DFT results

| compound | space group | system | functional | remark | result | measured |
|---|---|---|---|---|---|---|
| Ag2CoSnS4 | I-4 | - | MACE-MPA-0 (machine-learned potential) | - | atomic volume 22.8 Å^3/atom | - |
| MnCo4Ga3 | Pmmm | - | PBEsol | - | atomic volume 11.5 Å^3/atom | - |
| RbReF6 | R-3 | lattice fixed to that of CsReF6 | r2SCAN | - | near-E_F spin polarization 100 %; highest spin moment of any atom 1.687 Bohr magnetons | - |
| ordered Hf0.5Zr0.5TiMnRu | P-4m2 | - | PBEsol | - | elastic stiffness constant C33 357.4 GPa; elastic stiffness constant C44 62.12 GPa; highest spin moment of any atom 0.473 Bohr magnetons; VRH Poisson's ratio 0.316; polycrystalline P-wave velocity 5.645 km/s; shear sound speed (polycrystalline) 2.926 km/s | - |
| CuVO3 | Im-3 | biaxial ε_∥ = +1.6%, (111) plane | r2SCAN | - | a 7.253 angstrom; ρ 5.661 g/cm3; mean distance to the closest neighbouring atom 1.943 angstrom; shortest Cu–neighbor distance in the first coordination shell 1.947 angstrom; distance from copper to the furthest atom in its first coordination sphere 2.598 angstrom; ε_⊥ (normal to the (111) plane) -1.571 % | unstrained CuVO3 (Im-3): a = 7.248 Å (polycrystal) |
| CuAl3In2Se8 | P-4 | - | mBJ | - | electron effective mass m* 0.25 m₀ | - |
| CrMg6 | Fm-3m | - | LDA | not the ground state; doubtful | near-E_F spin polarization -38.15 % | - |
| C5H3Cl2HgI2Bi | C2/c | - | r2SCAN+D3(BJ) | - | mean distance d_avg of the 2 nearest atoms from the Bi site 2.151 angstrom | - |
| C12H12Cl12 | P-1 | - | r2SCAN+rVV10 | - | ρ 1.956 g/cm3; mean distance to the closest neighbouring atom 1.377 angstrom; a 7.184 angstrom; unit-cell parameter b 7.536 angstrom; c 9.525 angstrom; first-shell ⟨d⟩ at the Cl site 1.788 angstrom | - |
| Cr3Al2B2 | Cmmm | (001)-plane biaxial strain: +2%, cell clamped out of plane | r2SCAN | not the ground state | DOS within ~0.2 eV of E_F 0.374 states/eV per atom; near-E_F spin polarization -58.00 %; highest spin moment of any atom 2.707 Bohr magnetons; energy relative to the unstrained structure 11.74 meV per atom; direction-averaged in-plane stress σ_ip (positive for tension) 8.492 GPa | - |
| Mo3Au5 | Pmm2 | - | PET-OMat-S (machine-learned potential) | - | Voigt–Reuss–Hill shear modulus 47.82 GPa; E_Hill 129.8 GPa; VRH Poisson's ratio 0.357; polycrystalline P-wave velocity 3.745 km/s; shear sound speed (polycrystalline) 1.766 km/s; Debye temperature from elastic constants 229.1 K | - |
| selenium(IV) oxide | P21 | - | QSGW | - | theoretical band gap 5.73 eV | - |
| W4Ni | I4/m | - | EAM (force field) | - | elastic stiffness constant C44 129.1 GPa; VRH Poisson's ratio 0.277; polycrystalline P-wave velocity 4.724 km/s; shear sound speed (polycrystalline) 2.622 km/s; Debye temperature from elastic constants 350.6 K | - |
| NbCo6Mo | P4/mmm | - | mBEEF | - | theoretical band gap 0.00 eV | - |
| cadmium cyanamide | R-3m | biaxial ε_∥ = -2.4%, (0001) plane | PBEsol | - | atomic volume 12.7 Å^3/atom | unstrained CdCN2 (R-3m): volume = 13.10 Å³/atom (diffraction) |
| In2Al10AsP7Sb4 | Cm | - | SevenNet-0 (machine-learned potential) | - | Voigt–Reuss–Hill shear modulus 22.49 GPa; E_Hill 60.20 GPa; VRH Poisson's ratio 0.339; Vickers hardness (empirical model) 3.396 GPa; polycrystalline P-wave velocity 5.070 km/s; shear sound speed (polycrystalline) 2.505 km/s | - |
| C3H9Br2IS | C2/c | under 4 GPa pressure | rev-vdW-DF2 | - | atomic volume 12.0 Å^3/atom | C3H9Br2IS (C2/c) at ambient pressure: volume = 15.46 Å³/atom (293 K, diffraction) |
| Ti2N2S | Cmc21 | under uniaxial strain of +2% in the [001] direction | HSE06 | - | theoretical band gap 2.19 eV | - |
| caesium hexafluorobromate | R-3m | - | HSE06+BSE | - | binding energy E_b of the lowest-energy direct exciton 2.908 eV; excitation energy of the lowest-lying bright excitonic state 2.417 eV; onset energy of strong light absorption (abs. coeff. 10/μm) 3.043 eV | - |
| Ba2OTe | P4/nmm | - | SCAN0 | - | onset energy of strong light absorption (abs. coeff. 10/μm) 4.427 eV; reflectivity R(λ = 589 nm) 13.41 %; 589 nm refractive index 2.155; k at 589 nm 0.000; 193 nm refractive index 2.555; k at 193 nm 1.326 | - |
| Mg7S5Se2 | R-3m | biaxial ε_∥ = -2.4%, (0001) plane | PBEsol | - | electron effective mass m* 0.33 m₀ | - |
| RhSn2 | Cmce | ε = +2% along [100], all other strain components zero | HSE12 | - | energy relative to the unstrained structure 4.430 meV per atom; uniaxial stress σ (positive in tension) 3.689 GPa | - |
| CuNiPt2 | P-1 | - | PET-OMat-S (machine-learned potential) | - | atomic volume 13.6 Å^3/atom | - |
| SnMg2F6 | P-62m | under uniaxial strain of +0.5% in the [0001] direction | LDA | - | theoretical band gap 3.72 eV | - |
| Na2AuGaF6 | C2/m | biaxial ε_∥ = +1%, (100) plane | GLLB-SC | - | electron effective mass m* 1.29 m₀ | - |
| Nb6InSn | Pm-3 | - | HSEsol | - | DOS within ~0.2 eV of E_F 1.033 states/eV per atom | - |
| Ni7Cu2 | C2/m | - | r2SCAN | - | theoretical band gap 0.00 eV | - |
| FeCoF6 | R-3 | - | r2SCAN+rVV10 | doubtful: the cells may be in different spin or electronic states, so their differences needn't come from the stated change | theoretical band gap 0.81 eV | - |
| TiCo8 | I4/mmm | under uniaxial strain of -2.4% in the [001] direction | PET-OMat-S (machine-learned potential) | - | energy relative to the unstrained structure 2.585 meV per atom; uniaxial stress σ (positive in tension) -3.029 GPa | - |
| vanadium monoselenide | P63/mmc | biaxial ε_∥ = +1%, (0001) plane | PBEsol | not the ground state | magnetic moment per atom 1.03 Bohr magnetons per atom | - |
| CoPtIr2Si4 | Pm | - | LDA | - | formation energy -0.74 eV/atom | - |
| N-niobium(V) oxide | C2/m | - | HSE06 | - | theoretical lowest direct bandgap 3.611 eV | Nb2O5 (orthorhombic T-phase, Pbam): band gap = 3.42 eV (powder, UV-vis spectroscopy) |